DFT results

Task: estimate the SevenNet-l3i5 (machine-learned potential) result for cubic Pd2CuSn (space group Fm-3m).
Answer: volume 15.9 Å³/atom

Q: What does PET-MAD-S 1.6 (machine-learned potential) give for monoclinic In4P2BiSb (space group Pm) (Pm order with 83% unlike pairs)?
A: The volume is 30.7 Å³/atom.

Q: What does PBEsol give for TiO2 (space group P63/mmc) (at 4 GPa)?
A: The volume is 23.3 Å³/atom.
Experiment gives TiO2 (P42/mnm) at ambient pressure a volume of 10.41 Å³/atom (diffraction).

Q: What does r2SCAN-L give for tetragonal YBa2Ag3O6 (space group P4/mmm) (at 16 GPa)?
A: The volume is 15.0 Å³/atom.

Task: estimate the r2SCAN result for tetragonal Au8In (space group I4/mmm).
Answer: volume 17.9 Å³/atom

Q: What does rev-vdW-DF2 give for monoclinic TaSn3S3Se5 (space group Pm)?
A: The volume is 25.0 Å³/atom.

Q: What does r2SCAN+D3(BJ) give for triclinic BiSe2 (space group P-1) (at 4 GPa)?
A: The volume is 26.2 Å³/atom.

Task: estimate the SevenNet-0 (machine-learned potential) result for tetragonal W5Rh (space group P4/mmm).
Answer: volume 15.9 Å³/atom

Task: estimate the r2SCAN result for scheelite LuVO4.
Answer: volume 11.4 Å³/atom
In experiments on LuVO4 (I41/amd), the volume is 12.80 Å³/atom (298 K, diffraction).

Task: estimate the r2SCAN result for monoclinic Hf2ZrVMn2Si4 (space group Cm) (+2.4% uniaxial strain along [010]).
Answer: volume 15.3 Å³/atom

Q: What does MACE-MPA-0 (machine-learned potential) give for tetragonal Cr5Ir (space group P4/mmm) (+1.5% biaxial strain in the (001) plane)?
A: The volume is 12.6 Å³/atom.

Q: What does PET-OMat-S (machine-learned potential) give for Ta3Co4Ge4 (space group Immm)?
A: The volume is 14.0 Å³/atom.

Task: estimate the MACE-MPA-0 (machine-learned potential) result for rhombohedral Ga2In5As2Sb5 (space group R3m) (at 1 GPa).
Answer: volume 31.8 Å³/atom

Task: estimate the PET-OMat-S (machine-learned potential) result for chalcopyrite AgGaS2 (space group I-42d) (+0.8% biaxial strain in the (110) plane).
Answer: volume 22.3 Å³/atom
Measurements on unstrained AgGaS2 (I-42d) find a volume of 21.15 Å³/atom (diffraction).

Q: What does LDA give for cubic WZn6 (space group Fm-3m)?
A: The volume is 15.0 Å³/atom.

Task: estimate the r2SCAN result for monoclinic La6PAs5 (space group C2/m).
Answer: volume 29.4 Å³/atom

Task: estimate the PBEsol result for trigonal Hg3ZnS2Se2 (space group P3m1).
Answer: volume 25.5 Å³/atom

Task: estimate the EAM (force field) result for orthorhombic Co6PdNi5 (space group Immm).
Answer: volume 11.4 Å³/atom

Task: estimate the r2SCAN result for rhombohedral CrFe5Ni (space group R3m) (remark: doubtful).
Answer: volume 11.9 Å³/atom

Task: estimate the rev-vdW-DF2 result for CaO.
Answer: volume 13.8 Å³/atom
When it is measured, the volume is 13.92 Å³/atom (300 K, diffraction).

Q: What does HSE06 give for Ca5MgTe5S (space group Cm) (-0.75% biaxial strain in the (100) plane)?
A: The volume is 29.7 Å³/atom.

Task: estimate the PBEsol result for monoclinic SrCF (space group C2/m) (-3% biaxial strain in the (001) plane).
Answer: volume 16.7 Å³/atom

Q: What does HSE06 give for tetragonal CrTa2CN2 (space group I4/mmm) (remark: doubtful)?
A: The volume is 10.5 Å³/atom.

Task: estimate the PBEsol result for V2Cr3 (space group I4/mmm).
Answer: volume 11.7 Å³/atom

Q: What does PBEsol give for tetragonal SeO2Br2 (space group P4/mmm)?
A: The volume is 21.5 Å³/atom.

Task: estimate the r2SCAN result for rhombohedral FePdSe4 (space group R-3).
Answer: volume 18.1 Å³/atom

Q: What does PET-OMat-S (machine-learned potential) give for orthorhombic Sn2Si4C5Ge (space group Pmm2) (at 10 GPa)?
A: The volume is 12.8 Å³/atom.

Q: What does r2SCAN give for orthorhombic La2WO6 (space group Pmn2_1) (-0.75% biaxial strain in the (001) plane)?
A: The volume is 15.0 Å³/atom.
In experiments on unstrained La2WO6 (Pmn21), the volume is 15.04 Å³/atom (298 K, diffraction).

Task: estimate the r2SCAN result for monoclinic InB3NP3 (space group Pm) (at 12 GPa).
Answer: volume 11.6 Å³/atom

Q: What does optB88-vdW give for rhombohedral PbTiH4 (space group R-3m)?
A: The volume is 11.2 Å³/atom.

Q: What does MACE-MPA-0 (machine-learned potential) give for rhombohedral MgHf2N (space group R-3m) (started as C2/m)?
A: The volume is 17.2 Å³/atom.

Task: estimate the PBEsol result for Rb2MnH4 (space group I4/mmm) (remark: not the ground state).
Answer: volume 16.6 Å³/atom